rhombohedral BiFeO3: calculated and measured properties

Lattice thermal conductivity at 300 K. Measurements give 2.17 W/(m K) (thermal conductivity, 295 K, optothermal Raman thermometry). Calculations give 3.8 W/(m K) with r2SCAN+U.

Static dielectric constant. Measurements give 40 (300 K, at 9.4 GHz) and 30 (intrinsic, GHz range, approximate). Calculations give 45.3 with PBE+U, 44.8 with PBEsol+U, 42.3 with r2SCAN+U, with HSE06's ε∞, 37.4 with HSE06, 44.3 with r2SCAN+U+rVV10, with HSE06's ε∞ and 43.3 with r2SCAN, with HSE06's ε∞.

Polarization. Measurements give 100 μC/cm² (spontaneous polarisation, distorted perovskite, approximate). Calculations give 104 μC/cm² with r2SCAN+U, 99.1 μC/cm² with r2SCAN+U+rVV10, at 0 K, by one route, 107.3 μC/cm² with r2SCAN, at 0 K, by one route and 103.8 μC/cm² with r2SCAN+U, at 0 K, by one route.

Magnon bandwidth. In the lab it is 72.5 meV (highest magnon energy, at 5 K, by inelastic neutron scattering, on co-aligned single crystals). Calculations give 82 meV with r2SCAN+U fit to orders and 105 meV with r2SCAN.

Density. Measurements give 8.31 g/cm³ (polycrystal, pycnometer), 8.33 g/cm³ (rhombohedral R3c, powder, X-ray density, XRD Rietveld), 8.4 g/cm³ and 8.38 g/cm³ (bulk). Calculations give 8.586 g/cm³ with PBEsol, 8.42 g/cm³ with r2SCAN+U+rVV10, 8.127 g/cm³ with PBE, 8.29 g/cm³ with r2SCAN+U, 8.276 g/cm³ with HSE06, 8.57 g/cm³ with HSE06+D3, 8.34 g/cm³ with r2SCAN, 8.48 g/cm³ with r2SCAN+rVV10, 8.37 g/cm³ with r2SCANh and 8.02 g/cm³ with PBE+U.

Highest zone-center phonon (calculated without LO-TO splitting). Measurements give 598.84 cm⁻¹ (R3c, E mode, highest Raman-active mode) and 525 cm⁻¹ (rhombohedral R3c, bulk sample, E mode, Raman spectroscopy). Calculations give 620 cm⁻¹ with PBEsol+U, 596.6 cm⁻¹ with SevenNet-l3i5 (machine-learned potential), 654 cm⁻¹ with r2SCAN+U, 663 cm⁻¹ with r2SCAN+U+rVV10, 629.8 cm⁻¹ with r2SCAN, 620.2 cm⁻¹ with PET-OMat-S (machine-learned potential), 692.8 cm⁻¹ with PBEsol0, 546.2 cm⁻¹ with PBE, 674.6 cm⁻¹ with HSE06, 562.5 cm⁻¹ with PBEsol, 557.5 cm⁻¹ with MACE-MPA-0 (machine-learned potential) and 595 cm⁻¹ with PBE+U.